Computed values

1. Ru3PtNi8 (C2/m): PBEsol volume 11.6 Å3/atom
2. YScGaN3 (P3m1, trigonal): PET-OMat-S+D3(BJ) (machine-learned potential) volume 11.7 Å3/atom
3. Al3GaAs4 (P-43m), -0.75% biaxial strain in the (111) plane: PBE+D3(BJ) volume 22.6 Å3/atom
4. NbW3TiN5 (P3m1, trigonal): MACE-MPA-0 (machine-learned potential) volume 10.0 Å3/atom
5. Ti3SiO8 (C2/m, monoclinic): PET-OMat-S (machine-learned potential) volume 10.0 Å3/atom
6. HgAlInS2Se2 (C2, monoclinic): SevenNet-l3i5 (machine-learned potential) volume 26.7 Å3/atom
7. TaNbMo2Co12 (P-6m2), -0.5% biaxial strain in the (0001) plane: PBE volume 11.7 Å3/atom
8. AlN (P-6m2, hexagonal), at 3 GPa: vdW-DF-C09 volume 8.9 Å3/atom [experiment: AlN (P63mc) at ambient pressure: volume 10.43 Å³/atom (diffraction)]
9. ScAlO3 (R-3c, rhombohedral), at 5 GPa: r2SCAN volume 9.2 Å3/atom [experiment: ScAlO3 (Pnma) at ambient pressure: volume 9.30 Å³/atom (293 K, diffraction)]
10. α-Li2O: PBE+D3 volume 8.1 Å3/atom [experiment: volume 8.26 Å³/atom (diffraction)]
11. In2GaP3 (P3m1, trigonal), under biaxial strain of +1.5% in the (0001) plane: PET-OMat-S (machine-learned potential) volume 25.1 Å3/atom
12. α-cristobalite SiO2: SevenNet-0 (machine-learned potential) volume 15.4 Å3/atom [experiment: volume 14.27 Å³/atom (296 K, diffraction)]
13. V3B4 (Immm, orthorhombic), under biaxial strain of +1% in the (010) plane: PET-MAD-S 1.6 (machine-learned potential) volume 8.6 Å3/atom [experiment: unstrained V3B4 (Immm): volume 8.52 Å³/atom (diffraction)]
14. Mg2Cu4S3Se3 (P3m1): PBEsol volume 20.1 Å3/atom
15. SnGe (R-3m, rhombohedral), under biaxial strain of +1% in the (0001) plane: r2SCAN volume 29.6 Å3/atom
16. Sr2HfTiO6 (P4/mmm): PBE volume 13.2 Å3/atom